[r²SCAN, for the best-conducting or the mean polarisation] MgNiAs (magnesium nickel arsenide) [Pnma]: ħω_p of the lowest plasmon (most conductive polarisation or polarisation average) = 17.60 eV
[an independent-particle absorption spectrum (r²SCAN+rVV10, shifted to HSE06's gap)] Si2P4O3F2 [P21]: Δn(589 nm) = 0.455, n(589 nm) = 2.49, calculated offset of the absorption edge above Eg = 0.05 eV
[PBEsol, fully quasi-harmonic] NbSiP [P4/nmm]: PBEsol orientation-averaged coefficient of linear thermal expansion α at room temperature in the full quasiharmonic approximation = 6.7 10⁻⁶/K
[r²SCAN's bands with HSE06's correction to the gap (with spin-orbit coupling)] TlRa2NbO6 (thallium radium niobium oxide) [Fm-3m], temperature: 300, carriers: electrons, doping: 19: calculated band gap including spin-orbit coupling = 3.48 eV
[r²SCAN] ordered Hf0.5Ti0.5O2 [P2/c]: E_form = -3.5 eV per atom [experiment: HfTiO4 (orthorhombic alpha-PbO2 type, disordered, Pbcn): formation enthalpy -2034 kJ/mol (powder, 298 K, oxide-melt solution calorimetry with tabulated oxide enthalpies)]
[Boltzmann equation in r²SCAN+rVV10] Tl2Cu2Hf3Se8 (thallium copper hafnium selenide) [C2/m]: directionally averaged lattice thermal conductivity κL at room temperature from the r2SCAN phonon BTE = 1.18 W m-1 K-1
[r²SCAN] TlReO4 (thallium rhenium oxide) [Cmc21]: total (electronic + ionic) dielectric constant = 10
[r²SCAN] intermetallic Li2PtGa [F-43m]: bulk resistivity at room temperature = 9 μΩ·cm